Calculated properties

When Li2MnTa3O8 (R3m) (+3% uniaxial strain along [0001], other dimensions held) is calculated with SevenNet-l3i5 (machine-learned potential), the energy relative to the unstrained cell is 3.761 meV/atom and the uniaxial stress, positive in tension is 3.315 GPa. We ran Tersoff (force field) on ordered Ge0.75Si0.25 (P-4m2) ((100) biaxial strain, ε_∥ = -3%, ε_⊥ = 0) and found that its energy relative to the unstrained cell is 26.92 meV/atom and its mean in-plane stress, positive in tension is -7.000 GPa. We ran LAK on ordered ReS0.5Se0.5Te (P3m1) (remark: doubtful: a missing or small moment may come from starting with too little spin, or none) and found that its density of states within about 0.2 eV of the Fermi level is 0.847 states/eV per atom. In experiments on CaB6 (Pm-3m), the bulk modulus is 170 GPa (powder, synchrotron XRD in a diamond anvil cell at room temperature). We ran PBEsol on CaB6 (Pm-3m) and found that its bulk modulus is 153 GPa. When Pb2ZrSnO6 (I4mm) ((001) in-plane biaxial strain of +1%) is calculated with r²SCAN+rVV10, the calculated band gap is 2.73 eV. When Cs2Pt3S2Se2 (Fmm2) (uniaxial strain ∥ [100]: +3%) is calculated with HSE06@PBE, the calculated band gap is 2.38 eV. When Si7Ge3Sn4 (R3m) (external pressure of 4.5 GPa) is calculated with PBEsol, the calculated band gap is 0.00 eV. When CuPt-ordered In2PAs (R3m) is calculated with r2SCAN, the volume is 27.1 Å³ per atom.